{"compound": "(100) Mo2W3Nb3 surface", "space_group": "Immm", "system": "9.0 Å thick", "method": "optPBE-vdW", "density of electronic states g(E) within roughly 0.2 eV on either side of the Fermi level [states/eV per atom]": 0.766}
{"compound": "TiCoSi", "space_group": "P31m", "method": "HSEsol+SOC", "density of electronic states g(E) within roughly 0.4 eV on either side of the Fermi level [states/eV per atom]": 0.339}
{"compound": "CdAs4", "space_group": "P21/c", "system": "substitutional Se on the As site (SeAs) (4-fold site), substituted fraction x = 1/24", "method": "r2SCAN", "substitution energy E_sub [eV]": 0.30}
{"compound": "SnZrScC", "space_group": "P63mc", "method": "PET-OMat-S (machine-learned potential)", "remark": "without LO-TO splitting", "top zone-centre optical mode [cm-1]": 503}
{"compound": "L10 PtNi", "method": "HISS", "density of electronic states g(E) within roughly 0.4 eV on either side of the Fermi level [states/eV per atom]": 0.295, "spin polarisation near the Fermi level [%]": -32.69, "maximum local spin moment [μB]": 1.341, "measured": "Ni0.5Pt0.5 (alloy, Fm-3m): ordered moment 0.28 μB (for Ni, magnetic diffuse neutron scattering)"}
{"compound": "(110) B2 AgSc surface", "system": "14.4 Å thick", "method": "r2SCAN", "computed energy gap [eV]": 0.00}
{"compound": "Ag4Cu5", "space_group": "P-1", "system": "(001) surface, 11.6 Å film", "method": "r2SCAN", "electron work function [eV]": 4.06}
{"compound": "(001) TiHfN surface", "space_group": "C2/m", "system": "14.5 Å thick", "method": "PBEsol", "electron work function [eV]": 3.82}
{"compound": "In4SnTe5", "space_group": "I4/mmm", "system": "(110) surface, 12.4 Å film", "method": "HSE12s", "remark": "doubtful: it includes the strain energy of another functional's geometry", "surface energy [J/m^2]": 0.17}
{"compound": "Au2SrBa4O8", "space_group": "I4/mmm", "system": "neutral Sr-on-Ba antisite defect (SrBa), cell size N_atoms = 30", "method": "PBEsol", "computed largest spacing between adjacent energy levels near the Fermi level [eV]": 1.256, "computed electronic gap between occupied and empty levels [eV]": 1.256}
{"compound": "(100) SmOBr surface", "space_group": "P4/nmm", "system": "3.9 Å thick", "method": "PBEsol+SOC", "magnetic moment per atom [μ_B/atom]": 1.65}
{"compound": "NaKAsH", "space_group": "P3m1", "method": "PBEsol", "incompressibility [GPa]": 17}
{"compound": "Mg3Zn3S4Te2", "space_group": "P3m1", "system": "neutral Te vacancy (next to 4 Mg), 36-atom cell, from the pure elements", "method": "HSE06", "remark": "doubtful: it includes the strain energy of another functional's geometry", "defect formation enthalpy ΔHf [eV]": 2.45}
{"compound": "Al4Cu4WTa3", "space_group": "Cm", "method": "r2SCAN", "E_f [eV per atom]": -0.27}
{"compound": "(100) ordered In0.8Al0.2P surface", "space_group": "I-4m2", "system": "8.2 Å thick", "method": "r²SCAN+D4", "remark": "doubtful: it includes the strain energy of another functional's geometry", "surface energy [J/m^2]": 0.86}
{"compound": "Al5Cu3NiCo", "space_group": "P4mm", "method": "r²SCAN+rVV10", "density of electronic states g(E) within roughly 0.2 eV on either side of the Fermi level [states/eV per atom]": 0.184, "spin polarisation near the Fermi level [%]": 13.25, "maximum local spin moment [μB]": 0.860}
{"compound": "(001) Sn6Ni4Ca surface", "space_group": "I-42m", "system": "4.7 Å thick", "method": "r2SCAN", "density of electronic states g(E) within roughly 0.2 eV on either side of the Fermi level [states/eV per atom]": 0.651}
{"compound": "SnSSe", "space_group": "P63mc", "system": "neutral Se interstitial, 24-atom cell, from the pure elements", "method": "r²SCAN+D3(BJ)", "remark": "doubtful", "defect formation enthalpy ΔHf [eV]": 1.98}
{"compound": "BSe", "system": "sheet", "method": "r2SCAN", "ionization potential [eV]": 5.88}
{"compound": "V2Ca3O8", "space_group": "R-3m", "method": "HSE06", "computed energy gap [eV]": 5.14, "measured": "V2Ca3O8 (R3c): optical gap 3.5 eV (fundamental absorption boundary, optical absorption)"}
{"compound": "WTiZrSi2", "space_group": "Cmmm", "method": "HSE03", "incompressibility [GPa]": 189}
{"compound": "ZnIr6Ti5", "space_group": "Immm", "method": "PET-OMat-S (machine-learned potential)", "remark": "without LO-TO splitting", "top zone-centre optical mode [cm-1]": 300}
{"compound": "MgLiAs", "space_group": "F-43m", "method": "PBEsol", "aggregate compressional wave velocity VP [km/s]": 5.718, "transverse wave speed cT in a polycrystalline solid [km/s]": 3.515, "Debye temperature from elastic constants [K]": 429.7}
{"compound": "La3Pd2CuIn3", "space_group": "P-62m", "system": "(10-10) surface, 6.6 Å film", "method": "r2SCAN", "average nearest-neighbour interatomic distance [Å]": 2.886, "film thickness measured between the outermost atomic centers [Å]": 5.154, "shortest interatomic distance [Å]": 2.747}
{"compound": "(100) Al4CoSc2Ge2 surface", "space_group": "I4/mmm", "system": "4.0 Å thick", "method": "r2SCAN", "computed energy gap [eV]": 0.00}
{"compound": "CoMo5Ta6", "space_group": "Immm", "method": "r2SCAN", "E_f [eV per atom]": -0.17}
{"compound": "In3B2PAs4", "space_group": "Imm2", "method": "HISS", "remark": "doubtful", "computed energy gap [eV]": 0.63}
{"compound": "(10-10) Zn2Cu3Mg surface", "space_group": "P63/mmc", "system": "10.8 Å thick", "method": "HSE03", "electron work function [eV]": 4.13}
{"compound": "Fe5Pt2PdNi2", "space_group": "P4/mmm", "system": "(110) surface, 7.4 Å film", "method": "EV93", "electron work function [eV]": 4.16}
{"compound": "Rb2SeF4Br2", "space_group": "I4/mmm", "system": "neutral Se self-interstitial (Se_i), cell size N_atoms = 36", "method": "HSE06", "remark": "doubtful", "computed largest spacing between adjacent energy levels near the Fermi level [eV]": 2.688, "computed electronic gap between occupied and empty levels [eV]": 2.688}
{"compound": "VO2", "space_group": "C2/m", "method": "r2SCAN", "ρ [g cm⁻³]": 4.481, "average nearest-neighbour interatomic distance [Å]": 1.871, "cell parameter a [Å]": 13.93, "cell parameter along the b axis [Å]": 2.831, "c [Å]": 4.699, "conventional unit cell angle β [deg]": 95.44, "measured": "VO2 (P21/c): density 4.65 g/cm³"}
{"compound": "NbTaTi2C4", "space_group": "P4mm", "system": "substitutional Sc on the Ti site (ScTi) (site 1 of 2), substituted fraction x = 1/8", "method": "r²SCAN+SOC", "density of electronic states g(E) within roughly 0.4 eV on either side of the Fermi level [states/eV per atom]": 0.251}